First-principles data

At the HSE06 hybrid DFT level, monoclinic TiSn$_{3}$S$_{4}$Se$_{4}$ in No. 8 (-3% uniaxial strain parallel to [100]) shows a calculated band gap of 0.59 eV.
At the DFT (PBE) level, rhombohedral Ag$_{2}$NbOsO$_{6}$ in No. 148 shows a DOS within ~0.2 eV of E$_{F}$ of 0.420 states/eV per atom.
According to PET-OMAD-S (machine-learned potential), cubic Nb$_{6}$InPb in No. 200 (-1.5% isotropic strain within the (001) plane) has a mean atomic volume of 18.2 A^3/atom.
At the PBE+D3(BJ) level, trigonal W$_{2}$S$_{3}$Se in No. 164 (+2.4% isotropic strain within the (0001) plane) shows a mean atomic volume of 18.7 A^3/atom.
According to DFT (PBE), cubic Lu$_{3}$Co$_{3}$Sb$_{4}$ in No. 220 has an E$_{form}$ of -0.58 eV per atom.
According to DFT (PBEsol), hexagonal La2O3 in P-3m1 (+1.6% biaxial strain in the (0001) plane, other dimensions held) has a harmonic mean of the directional hole effective masses of 1.797 mₑ, a total energy per atom referenced to zero strain of 7.962 meV per atom and a direction-averaged in-plane stress σ$_{ip}$ (positive for tension) of 5.103 GPa.
At the DFT-LDA level, trigonal Al$_{4}$Se$_{3}$S in No. 156 shows a harmonic mean of the directional hole effective masses of 0.431 mₑ.
Experimentally, ZnS (F-43m) has a highest zone-centre phonon of 277.5 cm⁻¹ (16 K, Raman scattering). According to DFT (PBEsol), 4H-ZnS (remark: without LO-TO splitting) has a highest optical phonon frequency at Γ of 338 cm-1.
According to r2SCAN meta-GGA, monoclinic TaNbAs$_{2}$O$_{10}$ in No. 6 has a harmonic mean of the directional hole effective masses of 1.791 mₑ.
According to DFT (PBE), monoclinic RbTlBi$_{2}$O$_{4}$ in No. 5 (-2% uniaxial strain parallel to [100]) has a mean atomic volume of 23.6 A^3/atom.
According to SevenNet-0 (machine-learned potential), rhombohedral Sn$_{3}$Ge$_{3}$N$_{8}$ in No. 166 (+0.75% isotropic strain within the (0001) plane) has a mean atomic volume of 12.1 A^3/atom.
According to PET-MAD-S 1.6 (machine-learned potential), W2SeTe3 in P3m1 (remark: doubtful: it includes the strain energy of another functional's geometry) has an E$_{form}$ of -0.18 eV per atom.